compound; space group; case; experimental value; method; remark; result
Ca2As2O7; C2/c; (10-1) surface; -; r2SCAN meta-GGA; -; E_vac − E_VBM 7.3 eV
hexagonal Al3Eu; P63/mmc; -; -; r2SCAN meta-GGA; the magnetic order is undecided; magnetic moment per atom 0.6 μ_B/atom
rhombohedral Sr4Hf3SiB8O24; R-3; -; -; G0W0@r²SCAN; -; computed E_g^G₀W₀ 8.10 eV
triclinic V6Cu2O15; P-1; (010) slab; -; r2SCAN meta-GGA; -; H adsorption energy (r2SCAN) -0.38 eV
trigonal BiAgS2; P3m1; -; BiAgS2 (P-3m1): volume 22.79 Å³/atom (diffraction); r2SCAN meta-GGA; -; cell volume per atom 25 Å³ per atom
orthorhombic NiCoNbTiSi2; Pmn21; -; -; r2SCAN meta-GGA; -; magnetic moment per atom 0.0 μ_B/atom
triclinic Al12Ag13LaO26; P-1; -; -; r2SCAN meta-GGA; -; ΔE_f -2.1 eV atom⁻¹
Ni4Pt5; I4/mmm; -; -; r2SCAN meta-GGA; -; "maximum local magnetic moment 0.99 μB; net magnetization 0.53 T; unsigned degree of spin polarisation at E_F 72 %; ferromagnetic stabilization energy relative to the lowest competing magnetic order 58 meV per magnetic atom"
orthorhombic SiO2; Cmc21; -; "SiO2 (α-quartz, P3121): cohesive energy 6.41 eV per atom; SiO2 (γ-tridymite (orthorhombic)): density 2.26 g/cm³ (293 K)"; r2SCAN meta-GGA; -; "mass per unit volume 1.95 g/cm³; energy relative to competing phases 13 meV/atom; E_coh 6.46 eV atom⁻¹"
hexagonal Ni9Fe3Mg2P7; P-6; -; -; r2SCAN meta-GGA; -; "maximum local magnetic moment 2.61 μB; net magnetization 0.00 T; unsigned degree of spin polarisation at E_F 0.00 %; ferromagnetic stabilization energy relative to the lowest competing magnetic order -60 meV per magnetic atom"
Si27O52; C2; -; -; r2SCAN meta-GGA; -; "mass per unit volume 2.64 g/cm³; energy relative to competing phases 31 meV/atom; E_coh 6.39 eV atom⁻¹"
tetragonal CuK2AsS4; I-4; (100) slab; -; r2SCAN meta-GGA; -; E_vac − E_VBM 5.2 eV